formula  method  result  experimental value
B2 RhIn  r²SCAN  total magnetic moment per atom 0.00 μ_B/atom  -
stannite Cu₂FeSnS₄  r2SCAN+rVV10  ΔH_f -0.47 eV per atom  formation enthalpy = -417.3 kJ/mol, or -0.5406 eV/atom (298.15 K, calorimetry of reaction from binary sulfides)